Calculated properties

compound & symmetry & case & functional & calculated VBM–CBM gap [eV] & observed \\
\hline
Zn$_2$CdHg$_3$Te$_6$(010) slab & No. 8 & 20.1 Å thick film & DFT (r2SCAN) & 0.96 & - \\
In$_2$GaAl$_2$As$_5$(010) slab & No. 8 & 6.2 Å thick film & DFT (PBEsol) & 0.27 & - \\
B19 MoIr(100) slab & - & 13.4 Å thick film & WC & 0.00 & bulk MoIr (Pmma): band gap 0 eV (a metal, no gap) \\
2H-MoTe2 & P63/mmc & sheet, 1 layer & HSE06@PBE & 1.64 & MoTe2 (P63/mmc): optical gap 1.1 eV (nanostructure, 1 layer, absorption spectrum) \\